Calculated properties

Crystal, Space group, System, Theory, Remark, net magnetic moment μ [μB/atom], lab value
Ir5CoAl4, P4/mmm, -, LDA, -, 0.27, -
SrMnNiGe2, "F222, no. 22", F222-ordered, r²SCAN, -, 0.74, -
Ba2Mo3O8, "C2/m, no. 12", -, HSE06, -, 0.46, -
Rh2MnGa, "Fm-3m, no. 225", -, AM05, -, 1.02, -
NiPt2Cu4, "R3m, no. 160", -, LDA, -, 0.09, -
H8Mn3P2O12, "P21/c, no. 14", -, TPSSh, not the ground state, 0.60, -
Pt2PdNi4, "R3m, no. 160", magnetic ordering: ferromagnetic, r²SCAN, -, 0.58, -
Ta2Ir5Mn, "Amm2, no. 38", -, r²SCAN, -, 0.41, -
VBr3, "C2/m, no. 12", -, HSE06+D3(BJ), -, 0.50, -
Pd6NiAg, "P4/mmm, no. 123", "+1% strain along [001], no Poisson relaxation", WC, doubtful, 0.17, -
HfCr2N, "Cm, no. 8", -, PBEsol, doubtful, 0.10, -
CsInVCl6, "P312, no. 149", up-down-up-down spin configuration, LDA, -, 0.00, -
α-Sr2VO4, -, +1.5% (001) biaxial strain, LAK, -, 0.14, -
ZrTaCoSi2, "I-4m2, no. 119", -, PBEsol+SOC, -, 0.31, -
TaWCo6, "Pmm2, no. 25", -, rev-vdW-DF2, -, 0.30, -
Zr2FeRh, P4/mmm, -, r²SCAN, -, 0.21, -
Mn4Ru8SbAs3, "Pm-3m, no. 221", uniaxial strain ε = -0.75% along [001], BEEF-vdW, -, 1.00, -
CuZrF6, "I4/m, no. 87", -, optB88-vdW, -, 0.12, -
B2 RhFe, Pm-3m, on the lattice of RhGa, PBEsol, -, 2.11, "unstrained RhFe (CsCl-type, Pm-3m): saturation moment per atom = 1.85 μB (polycrystal, 52.0 at.% Rh; high-temperature ferromagnetic phase, extrapolated to 0 K, magnetization)"
Co2Ag, I4/mmm, -, vdW-DF-cx, -, 1.07, -
NdBiTe, "P4/nmm, no. 129", -, PBEsol+U+SOC, -, 0.99, -
Na2AuCoO4, "Pm, no. 6", at 4 GPa, r²SCAN, -, 0.00, -
Eu2Co3RuSi4, "C222, no. 21", uniaxial strain ε = +2% along [010], PBEsol, -, 1.36, -
UAuSb2, "P4/nmm, no. 129", +2% (001) biaxial strain, r²SCAN, -, 0.00, "unstrained UAuSb2 (P4/nmm): saturation moment per atom = 0.2 μB (1.9 K, spontaneous magnetization)"
MnFeCoPt, I-4m2, on the lattice of MnFeCoNi, LDA, -, 0.35, -
Rh2O3(II)-type Fe2O3, -, -, PBEsol, -, 0.40, Fe2O3 (γ): saturation moment per atom = 0.46 μB (0 K)
RuInO4, "P21/c, no. 14", -1.5% (001) biaxial strain, r²SCAN, -, 0.47, -
UMn2Ge2, "I4/mmm, no. 139", +2.4% (001) biaxial strain, HSE06, -, 2.22, "unstrained UMn2Ge2 (I4/mmm): saturation moment per atom = 1.23 μB (single crystal, pulsed-field magnetisation along the easy c axis)"
PrCoSi, "P4/nmm, no. 129", -, r²SCAN, -, 0.93, -
Fe7Pt, "I4/mmm, no. 139", -, LDA, -, 2.07, -
Mn2IrCo2CuAl2, "P-4m2, no. 115", "P-4m2-ordered, unlike-pair fraction 67%", vdW-DF2, -, 0.99, -
Mg2MnIBr5, "Cm, no. 8", spins antiparallel between neighbouring (001) planes, rVV10, -, 0.00, -